{"formula": "Cd4SnS5", "sg": "I4/mmm", "xc": "MACE-MPA-0 (machine-learned potential)", "bulk elastic modulus [GPa]": 64}
{"formula": "NiWO4", "sg": "C2/m", "xc": "PET-OMat-S (machine-learned potential)", "bulk elastic modulus [GPa]": 128, "experimental value": "NiWO4 (monoclinic wolframite, P2/c): bulk modulus = 137 GPa (powder, high-pressure synchrotron XRD)"}
{"formula": "Ag2Zn2AlGaSe6", "sg": "P1", "xc": "HSE06", "bulk elastic modulus [GPa]": 57}
{"formula": "Mg2Cd4SeS4Te", "sg": "Cm", "xc": "PET-OMAD-S (machine-learned potential)", "bulk elastic modulus [GPa]": 52}
{"formula": "Br4I3Cl", "sg": "Imm2", "xc": "rev-vdW-DF2", "bulk elastic modulus [GPa]": 12}
{"formula": "Ti4MoWP4", "sg": "P4/m", "xc": "HSE06", "bulk elastic modulus [GPa]": 199}
{"formula": "Nb5IrRh4", "sg": "P4/mmm", "xc": "PBEsol", "bulk elastic modulus [GPa]": 251}
{"formula": "CsRb2Ag3Sb2", "sg": "R-3m", "xc": "r²SCAN", "bulk elastic modulus [GPa]": 19}
{"formula": "InGaAl6P4As4", "sg": "Imm2", "xc": "PET-OMat-S+D3(BJ) (machine-learned potential)", "bulk elastic modulus [GPa]": 76}
{"formula": "Mg2ZnS2Te", "sg": "Cmc21", "xc": "PBEsol", "bulk elastic modulus [GPa]": 55}
{"formula": "Pb3CdSSe3", "sg": "Cm", "xc": "PBEsol", "bulk elastic modulus [GPa]": 57}
{"formula": "Ti4NiPt3Ge4", "sg": "P-43m", "xc": "HISS", "bulk elastic modulus [GPa]": 181}
{"formula": "LaLuO2Bi2S4", "sg": "Imma", "xc": "SevenNet-0+D3(BJ) (machine-learned potential)", "bulk elastic modulus [GPa]": 74}
{"formula": "Ti2Ni2CuAl5", "sg": "P4/mbm", "xc": "MACE-MPA-0 (machine-learned potential)", "bulk elastic modulus [GPa]": 137}
{"formula": "CaFAt", "sg": "P4/nmm", "xc": "PET-MAD-S 1.6+D3(BJ) (machine-learned potential)", "bulk elastic modulus [GPa]": 21}
{"formula": "ZrPd5Ag2", "sg": "I4/mmm", "xc": "PBEsol", "bulk elastic modulus [GPa]": 171}